Q: What does HSEsol give for gray As [R3̄m, rhombohedral] (remark: it relaxed far from the starting structure)?
A: The elastic constant C33 is 5.1 GPa, the elastic constant C44 is 1.7 GPa and the elastic constant C66 is 50.9 GPa.
Experimentally, it has a C33 of 58.7 GPa (trigonal, single crystal, 298 K), a C44 of 22.5 GPa (trigonal, single crystal, 298 K) and a C66 of 50 GPa (single crystal, ultrasonic pulse echo).

Q: What does HSE06 give for orthorhombic perovskite AlScO₃?
A: The elastic constant C33 is 418 GPa, the elastic constant C44 is 125 GPa and the elastic constant C66 is 167 GPa.

Q: What does r²SCANh give for rock-salt RbBr [Fm3̄m, cubic]?
A: The elastic constant C33 is 34.3 GPa, the elastic constant C44 is 4.0 GPa and the elastic constant C66 is 4.0 GPa.
In the lab, RbBr (Fm-3m) shows a C44 of 3.84 GPa (NaCl type, single crystal, 298 K).

Task: estimate the revPBE result for cubic Zr₂La₂O₇ [Fd3̄m, cubic].
Answer: elastic constant C33 254 GPa, elastic constant C44 80.6 GPa and elastic constant C66 80.6 GPa

Task: estimate the B3LYP result for rock-salt RbCl [Fm3̄m, cubic].
Answer: elastic constant C33 31.5 GPa, elastic constant C44 5.6 GPa and elastic constant C66 5.6 GPa
Experiment gives it a C44 of 4.8 GPa (rocksalt).

Q: What does HSE06 give for eskolaite (Cr₂O₃)?
A: The elastic constant C33 is 370 GPa, the elastic constant C44 is 163 GPa and the elastic constant C66 is 114 GPa.
Experiment gives it a C33 of 362 GPa (eskolaite, 298 K) and a C44 of 159 GPa (single crystal).

Q: What does optB88-vdW give for monoclinic ZrO2 [P21/c]?
A: The elastic constant C33 is 224 GPa, the elastic constant C44 is 83.3 GPa and the elastic constant C66 is 125 GPa.

Q: What does HSE06+D3 give for B2 CoAl [Pm-3m]?
A: The elastic constant C33 is 302 GPa, the elastic constant C44 is 170 GPa and the elastic constant C66 is 170 GPa.

Task: estimate the optB88-vdW result for chalcopyrite SnZnP₂.
Answer: elastic constant C33 101 GPa, elastic constant C44 50.4 GPa and elastic constant C66 50.0 GPa

Q: What does PBE give for uvarovite (Cr₂Ca₃Si₃O₁₂)?
A: The elastic constant C33 is 274 GPa, the elastic constant C44 is 76.8 GPa and the elastic constant C66 is 76.8 GPa.
Experiment gives it a C44 of 84 GPa (uvarovite, garnet, single crystal, 298 K).

Task: estimate the r²SCAN+U+rVV10 result for orthorhombic CuRb₂Cl₄ [Cmce, orthorhombic].
Answer: elastic constant C33 34.9 GPa, elastic constant C44 16.0 GPa and elastic constant C66 4.5 GPa

Q: What does r2SCAN give for lillianite Bi₂Pb₃S₆?
A: The elastic constant C33 is 87.9 GPa, the elastic constant C44 is 5.4 GPa and the elastic constant C66 is 34.4 GPa.